DFT results

Ni1 O6 Rb2 Sn2 [C222₁]
functional: DFT-r2SCAN
net magnetic moment: 0.18 μB per atom

antifluorite K2O [Fm-3m], +1.6% uniaxial strain along [111]
functional: DFT (LDA)
volume: 19.7 Å³ per atom
experiment: unstrained K2O (Fm-3m): volume 22.22 Å³/atom (diffraction)

2H-GaSb
functional: BLYP
bulk modulus: 35 GPa
experiment: GaSb (4-coordinated, F-43m): bulk modulus 56.1 GPa

S2 W1 [P6₃/mmc], +3.6% biaxial strain in the (0001) plane, other dimensions held
functional: PBE+D3(BJ)
remark: without LO-TO splitting
highest zone-center phonon frequency: 418 cm⁻¹
experiment: S2 W1 (P63/mmc): highest zone-centre phonon 438 cm⁻¹ (at 300 K, by infrared reflectance, on a pressed pellet)

AuCu2 [P-3m1], -1% uniaxial strain along [0001]
functional: DFT (LDA)
lowest optical phonon at the zone centre (negative if imaginary): 80.73 cm⁻¹

O6 Sn1 Sr2 Zr1 [Pmm2], at 6 GPa
functional: DFT-PBEsol
lattice constant a: 4.063 Å
lattice constant b: 8.063 Å
lattice constant c: 4.065 Å
density: 6.000 g/cm³
mean distance to the nearest neighbour: 2.176 Å
mean distance from the Sn site to its 6 nearest neighbours: 2.020 Å

Hf1 N2 Ti1 [P3̄m1]
functional: revPBE
remark: doubtful: it includes the strain energy of another functional's geometry
formation energy: -1.45 eV per atom

CdHgZn2S4 [P3m1]
functional: DFT-r2SCAN
remark: doubtful: it includes the strain energy of another functional's geometry
formation energy: -0.70 eV per atom

S4 Sn1 Ti1, two-dimensional crystal, +4.8% biaxial strain in its plane
functional: DFT-PBE
electron affinity: 6.34 eV

SnGe4 [R3m]
functional: DFT-PBE
volume: 26.3 Å³ per atom

Cd4 Hg2 S1 Te5 [P3m1]
functional: DFT (LDA)
volume: 32.1 Å³ per atom

Mo1 N2 Ti1 [P3̄m1]
functional: DFT (LDA)
lowest optical phonon at the zone centre (negative if imaginary): 240.9 cm⁻¹

Ga3AsSb2 [I-4m2], on the lattice of In3AsSb2
functional: PET-OMAD-S (machine-learned potential)
shear modulus (Hill average): 23.85 GPa
Young's modulus (Hill average): 51.16 GPa
elastic constant C11: 53.58 GPa
elastic constant C12: -0.19 GPa
elastic constant C13: 6.99 GPa
elastic constant C33: 44.68 GPa

Ag1 Al2 Cu1 [Pmmm]
functional: DFT-PBE
remark: doubtful: it includes the strain energy of another functional's geometry
formation energy: -0.06 eV per atom

L10 MnPd
functional: DFT-PBE
lattice constant a: 2.842 Å
lattice constant c: 3.658 Å
density: 9.072 g/cm³
mean distance to the nearest neighbour: 2.717 Å
experiment: a = 2.877, c = 3.585 Å (diffraction)

Ti8C5 [R-3m], +1.5% biaxial strain in the (0001) plane
functional: DFT-PBEsol
volume: 12.3 Å³ per atom